Simulation summary

crystal	symmetry	system	experiment	method	remark	result
GeSi2	#164	-	-	DFT (PBE)	-	m_h* (harmonic average over directions) 0.164 m0
CoCu	#156	under biaxial strain of +0.75% in the (0001) plane	-	optB88-vdW	-	calculated band gap E_g 0.0 eV
orthorhombic PtSi	-	at 3 GPa	-	DFT (PBEsol)	without LO-TO splitting	highest-frequency Γ mode without LO–TO splitting 411 cm⁻¹
Pt2Ru2GeSi3	Pm	+3% biaxial strain in the (001) plane	-	rSCAN	doubtful	mean density of states in a window of roughly ±0.2 eV centred on E_F 0.138 states/eV per atom
MgZn3O4	P3m1	+0.5% biaxial strain in the (0001) plane	MgZn3O4 (alloy, P63mc): band gap 3.83 eV (film, optical absorption)	DFT (PBE)	-	calculated minimum direct band gap 1.140 eV
ordered WS1.75Te0.25	#156	uniaxial strain ∥ [11-20]: -1.5%	-	PBE+D3(BJ)	-	cell volume per atom 18 Å³/atom
ordered SnSe0.5Te0.5	#166	-	-	DFT (PBEsol)	-	lattice constant a 4.325 angstrom; c-axis lattice parameter 21.08 angstrom; density 6.476 g/cm3; nearest-neighbor distance averaged over all atoms 3.020 angstrom
LaAlO3	I4/mcm	-	-	DFT (PBEsol)	without LO-TO splitting	highest-frequency Γ mode without LO–TO splitting 756 cm⁻¹
PbSn	#13	-	-	LDA (VWN)	-	mean density of states in a window of roughly ±0.2 eV centred on E_F 0.589 states/eV per atom; mean carrier speed at the Fermi energy 9.429 10⁵ m/s
Mn2O3	#206	uniaxial [001] strain of +1.5%, laterally clamped	Mn2O3 (Ia-3): band gap 1.4 eV (film, optical absorptance)	DFT (PBEsol)	-	calculated band gap E_g 0.0 eV
Al2GaN3	Cm	-	-	DFT (PBE)	-	E_f -1.1 eV/atom
RuCoSi2	#123	-	-	DFT (PBEsol)	-	E_f -0.6 eV/atom
fcc Nb	-	-	-	DFT (PBEsol)	-	mean density of states in a window of roughly ±0.2 eV centred on E_F 1.472 states/eV per atom; mean carrier speed at the Fermi energy 5.232 10⁵ m/s
dolomite-type MgCdC2O6	R-3	+5.4% shear strain between [1-100] and [0001]	-	DFT (PBE)	-	nearest-neighbor distance averaged over all atoms 1.475 angstrom; distance from oxygen to the closest atom in its first coordination shell 1.295 angstrom; largest O–ligand distance in the first coordination shell 1.302 angstrom
CuBr2	#12	+1.6% biaxial strain parallel to (001), zero out-of-plane strain	-	PBE+D3(BJ)	-	mean density of states in a window of roughly ±0.2 eV centred on E_F 0.694 states/eV per atom; mean carrier speed at the Fermi energy 3.385 10⁵ m/s; elastic strain energy 2.576 meV/atom; mean in-plane stress σ_∥ (positive = tensile) 1.066 GPa
GaB5P6	#8	-	-	DFT (PBEsol)	doubtful: it includes the strain energy of another functional's geometry	E_f -0.3 eV/atom
PdPtNi2Si4	#6	uniaxial strain ∥ [010]: +4.5%	-	r2SCAN meta-GGA	-	largest Si–ligand distance in the first coordination shell 2.770 angstrom; average Poisson strain -1.665 %
GaAlNAs	#25	uniaxial strain ∥ [100]: +1.5%	-	rSCAN	doubtful	mean density of states in a window of roughly ±0.2 eV centred on E_F 0.071 states/eV per atom
Nb2SSe2Te	#156	+1% biaxial strain parallel to (0001), zero out-of-plane strain	-	optB88-vdW	-	mean density of states in a window of roughly ±0.2 eV centred on E_F 1.039 states/eV per atom; elastic strain energy 2.635 meV/atom; mean in-plane stress σ_∥ (positive = tensile) 1.687 GPa
Pb3SnTi2O9	#123	-	-	DFT (PBEsol)	-	cell volume per atom 13 Å³/atom
wurtzite AlSb	#186	under biaxial strain of -1.5% in the (0001) plane	unstrained AlSb (sphalerite, F-43m): band gap 1.58 eV (300 K, indirect)	HSE06@PBE	-	calculated band gap E_g 1.5 eV
K2TaNbO6	#123	-	-	LAK	-	E_f -3.0 eV/atom
ThBiSe	#129	-	-	PBEsol+SOC	doubtful: it includes the strain energy of another functional's geometry	E_f -1.1 eV/atom
CdI2-type MgI2	-	-	-	PBE+D3(BJ)	-	static dielectric constant κ 8